First-principles data

| compound | symmetry | system | functional | remark | result | experimental value |
|---|---|---|---|---|---|---|
| orthorhombic LiNb2O4 | Pnnm | neutral V_O defect (4-fold site), vs. pure elements, 28 atoms/cell | SevenNet-0 (machine-learned potential) | - | E_f 4.5 eV | - |
| Pb4Cd2Se5Te | P-3m1 | - | PBEsol | doubtful: the gap is so narrow that the bands may be inverted | harmonic average of the effective mass of holes over crystal directions 0.177 m₀ | - |
| tetragonal Ir2PtNiAl4 | P4mm | - | r²SCAN | - | a 2.949 angstrom; lattice constant c 12.20 angstrom | - |
| tetragonal BaCa2Au2 | I4/mmm | Cu_Au defect, substitution level 1/10 | HSE06 | - | electronic DOS in a window of about ±0.4 eV centered on the Fermi energy 0.575 states/eV per atom | - |
| rock salt zirconium nitride | Fm-3m | Ru_Zr defect, x_Ru = 3.7% | rev-vdW-DF2 | - | electronic DOS in a window of about ±0.4 eV centered on the Fermi energy 0.351 states/eV per atom | - |
| tetragonal Ag2AuVS4 (100) surface | I-42m | 11.1 Å thick film | HSE06 | - | calculated VBM–CBM gap 1.2 eV | - |
| AlB2-type titanium diboride | - | Cd_Ti defect, substitution level 1/8 | optB88-vdW | - | electronic DOS in a window of about ±0.4 eV centered on the Fermi energy 0.188 states/eV per atom | - |
| monoclinic In5GaP2Sb4 | Cm | neutral Cu_i defect, vs. pure elements, 24 atoms/cell | r2SCAN+SOC | doubtful: it includes the strain energy of another functional's geometry | E_f 1.5 eV | - |
| cubic RuCoCuAl (110) surface | F-43m | 4.1 Å thick film | HSE06 | - | electronic DOS in a window of about ±0.2 eV centered on the Fermi energy 0.367 states/eV per atom; spin polarization ratio near the Fermi energy -29.35 %; maximum spin magnetic moment on a single atom 2.089 μ_B | - |
| hexagonal Zr6FeGaSn | P-6 | - | r²SCAN | - | heat of formation -0.4 eV/atom | - |
| In6AlP2As5 | Cm | neutral Al-on-P antisite (next to 4 In), 42-atom cell | PBEsol | doubtful: the moment doesn't fit the electron count, so bands are partly filled on this k-mesh | total magnetization of the cell 0.997 μ_B; maximum spin magnetic moment on a single atom 0.141 μ_B | - |
| rhombohedral NiHgF6 | R-3 | - | r²SCAN | - | a 4.986 angstrom; lattice constant c 13.97 angstrom | - |
| ε-nickel nitride (11-20) surface | - | 9.1 Å thick film | r2SCAN+rVV10 | - | work function Φ 4.6 eV | - |
| MoP2 | Cmc21 | - | r2SCAN+SOC | - | electronic DOS in a window of about ±0.4 eV centered on the Fermi energy 0.167 states/eV per atom | - |
| monoclinic Sr2ZnTeO6 | C2/m | Ag_Zn defect, substitution level 1/4 | HSE06 | doubtful | calculated maximum gap around the Fermi energy 1.789 eV | undoped Sr2ZnTeO6 (C2/m): band gap 4.14 eV (powder, 298 K, diffuse reflectance) |
| LaOAt | P4/nmm | - | HSE06+D3 | - | a 4.159 angstrom; lattice constant c 9.783 angstrom; density ρ 7.162 g/cm³; mean NN distance 2.778 angstrom; average layer spacing d_avg 9.783 angstrom | - |
| Hf8Si | I4/mmm | Zr substituting for Hf (next to 10 Hf and 2 Si), 1 in 24 | MACE-MPA-0 (machine-learned potential) | - | substitutional energy -0.1 eV | - |
| rhombohedral SmTlSe2 | R-3m | - | PBEsol | - | V/N 29 Å³ per atom | - |
| monoclinic Ti8AlC4 | C2/m | neutral Al_C defect, simulation box of 26 atoms | PBEsol | doubtful: it relaxed to a cell whose proportions differ from the given one's by over 8% | electronic DOS in a window of about ±0.4 eV centered on the Fermi energy 0.710 states/eV per atom | - |
| CdZnS2 | P-4m2 | (100) surface, 13.8 Å film | HSE06 | - | IP 6.6 eV | - |
| NiTeS | P3m1 | sheet, 1 layer | HSE06+D3(BJ) | - | calculated VBM–CBM gap 0.0 eV | - |
| tetragonal Hf2Sn (001) surface | I4/mmm | 19.2 Å thick film | r²SCAN | - | work function Φ 3.9 eV | - |
| trigonal Sr2PtIn6 (10-10) surface | P-3m1 | 11.2 Å thick film | r2SCAN+SOC | - | work function Φ 3.1 eV | - |
| tetragonal ordered W0.1Mo0.9 | P4/mmm | - | r2SCAN+SOC | doubtful: it includes the strain energy of another functional's geometry | heat of formation 0.0 eV/atom | - |